First-principles data

Formula; Space group; Theory; Calculated energy band gap [eV]; lab value
Pt4SrP6; R-3; HSE; 1.19; -
Na2IrN; Immm; HSE; 0.00; -
hafnium molybdate (HfMo2O8); P213; HSE; 5.00; -
AlCuSi2As4; I-4; DD-RSH-CAM with spin-orbit coupling; 1.36; -
Zr18O4N17; C2/m; r²SCAN; 0.00; -
In4Ga3O13As; R-3; HSE; 2.42; -
zinc aluminum telluride (ZnAl2Te4); P-421m; HSE; 2.34; -
La3Se2F2; R-3m; r²SCAN; 0.00; -
wurtzite copper(I) iodide; -; HSE; 2.64; CuI (F-43m): band gap 3.0 eV (approximate)
Heusler TiRu2Si; -; r2SCANh; 0.64; band gap 0.24 eV (polycrystal)
Nb2PSe2; P21/m; r²SCAN; 0.00; -
Ni2CoTa; Amm2; r²SCAN; 0.00; -
alpha-PbO2-type germanium dioxide; -; DD-r2SCANH with spin-orbit coupling; 5.25; GeO2 (rutile, P42/mnm): band gap 4.68 eV
M-type gadolinium tantalate; C2/c; HSE; 5.73; -
Mg2Cd3ZnO6; C2/m; HSE; 2.28; -
Al8SrK7O15N; P-1; HSE; 3.81; -
ordered Cd0.75Zn0.25Te; P-43m; G0W0 with spin-orbit coupling; 1.63; -
Ag5Hf2F13; P-1; HSE; 3.35; -
LaSr12Ba4AsS16; P-1; HSE; 1.66; -
Ti4YSrBaRbO12; P2/c; HSE; 5.89; -
Mg38GeO40; P1; HSE; 5.95; -
NaBaAgSiO4; P-42c; HSE; 3.14; -
KBi7Cu7RuO8Se8; Pm; r²SCAN; 0.21; -
La3O7N; P-1; HSE; 3.07; -